Simulation summary

[HSE] Zr2N2S [I4/mmm, no. 139]: theoretical VBM–CBM gap = 2.10 eV [lab value: Zr2N2S (P63/mmc): optical gap 2.9 eV (film, nanostructure, 99 nm, ellipsometry)]